First-principles data

monoclinic InGaAl2Sb4 in Pm, No. 6, -1.5% uniaxial strain along [001] / PBE / calculated smallest direct gap 0.270 eV
Tl2SnCl6 in Fm-3m, +1.6% biaxial strain in the (110) plane / LDA / calculated band gap 2.23 eV
orthorhombic TiMoN2 in Pmm2, No. 25, +1% biaxial strain in the (100) plane / PBEsol (remark: doubtful) / density of states within about 0.2 eV of the Fermi level 0.090 states/eV per atom
trigonal ordered Hf0.5Zr0.5N in P-3m1, No. 164, +1.5% uniaxial strain along [11-20] / MACE-MPA-0 (machine-learned potential) / energy relative to the unstrained cell 3.256 meV/atom / uniaxial stress, positive in tension 5.770 GPa
rhombohedral ordered In0.6Ga0.4P in R3m, No. 160 / SevenNet-0 (machine-learned potential) / bulk modulus 60 GPa
rock-salt CaSe in Fm-3m / PBEsol (remark: without LO-TO splitting) / highest zone-center phonon 182 cm⁻¹; vs experimental value: highest zone-centre phonon = 168 cm⁻¹ (single crystal, infrared reflection)
Zn2VAsO7 in C2/m, C2/m order with 0% unlike pairs / PBE+U / calculated band gap 2.27 eV
trigonal ZnSiN2 in P3m1, No. 156 / vdW-DF-cx / formation energy -0.75 eV per atom